hybrid DFT (HSE06) run on PbAg2GeS4 (Ama2) finished: computed energy gap = 2.52 eV; vs observed: band gap = 1.82 eV (absorption onset)
hybrid DFT (HSE06) run on MnGa2O4 (manganese gallate) (Fd-3m) finished: computed energy gap = 3.22 eV
hybrid DFT (HSE06) run on InYSe3 (Pnma) finished: computed energy gap = 1.74 eV
DFT (r2SCAN) run on YMn2Ga5 (I4/mmm) finished: computed energy gap = 0.00 eV
DFT (r2SCAN) run on Pd4Ca4Si3 (C2/c) finished: computed energy gap = 0.00 eV
hybrid DFT (HSE06) run on V12ZnAg11F72 (C2/m) finished: computed energy gap = 0.00 eV
hybrid DFT (HSE06) run on Te2Br2Cl2 (P1) finished: computed energy gap = 2.04 eV
r²SCANh run on Y7ScV8O32 (I-4) finished: computed energy gap = 4.02 eV
hybrid DFT (HSE06) run on Ga2Ac2Te (R-3m) finished: computed energy gap = 0.00 eV
r²SCANh run on Bi7Ca12Ge12SbO48 (R-3) finished: computed energy gap = 3.45 eV
r²SCAN+rVV10 run on AlInCdS4 (I-4) finished: computed energy gap = 2.54 eV; vs observed: AlInCdS4 (hexagonal): band gap = 3.2 eV
an optimally tuned hybrid with spin-orbit coupling run on ZnCuAgGeTe4 (I-4) finished: computed energy gap = 0.84 eV
DFT (r2SCAN) run on Bi2SrK (C2/m) finished: computed energy gap = 0.00 eV
hybrid DFT (HSE06) run on δ-ULu6O12 finished: computed energy gap = 3.58 eV
GW (G0W0 from r²SCAN) run on ZnGa2GeN4 (I-42m), start: r²SCAN finished: computed energy gap = 3.25 eV; vs observed: ZnGa2GeN4 (alloy, P63mc): band gap = 3.02 eV
DFT (r2SCAN) run on Co2KSi2 (I4/mmm) finished: computed energy gap = 0.00 eV
hybrid DFT (HSE06) run on Tm2SrS4 (Pnma) (remark: 4f levels left out) finished: computed energy gap = 2.73 eV
G0W0 with spin-orbit coupling run on BaSrTi2O6 (BST50) (P4/mmm) finished: computed energy gap = 3.44 eV; vs observed: Ba0.5Sr0.5TiO3 (alloy, Pm-3m): optical gap = 3.96 eV (film)
hybrid DFT (HSE06) run on InCd2AgS4 (Pmn21) finished: computed energy gap = 1.87 eV
hybrid DFT (HSE06) run on CdCa2SbP (Cmc21) finished: computed energy gap = 1.03 eV
DD-RSH-CAM with spin-orbit coupling run on wolframite-type scandium tantalate (P2/c) finished: computed energy gap = 6.95 eV
DD-r²SCANH with spin-orbit coupling run on MoS2 (molybdenum disulphide) (P63/mmc) finished: computed energy gap = 1.16 eV
hybrid DFT (HSE06) run on BiAlCdTe (R3m) (remark: without spin-orbit coupling) finished: computed energy gap = 0.58 eV
hybrid DFT (HSE06) run on In3Te (Imma) finished: computed energy gap = 0.00 eV
r²SCAN+rVV10 run on WZn8Mg23Te32 (P-42m) finished: computed energy gap = 0.67 eV
DFT (r2SCAN) run on Pd8Au2Hg (C2/m) finished: computed energy gap = 0.00 eV
hybrid DFT (HSE06) run on hexagonal zinc selenide finished: computed energy gap = 2.46 eV; vs observed: band gap = 2.8 eV (wurtzite, 300 K, direct)
DFT (r2SCAN) run on Ba(BF4)F (Pmn21) finished: computed energy gap = 8.70 eV
r²SCAN+rVV10 run on InCu2O4 (I41/a) finished: computed energy gap = 0.28 eV
DD-RSH-CAM with spin-orbit coupling run on wolframite-type zinc molybdate finished: computed energy gap = 4.41 eV; vs observed: band gap = 3.22 eV (wolframite)
DD-r²SCANH with spin-orbit coupling run on Li4Bi2O5 (P-1) finished: computed energy gap = 4.34 eV
r²SCAN+rVV10 run on KAs (P212121) finished: computed energy gap = 1.00 eV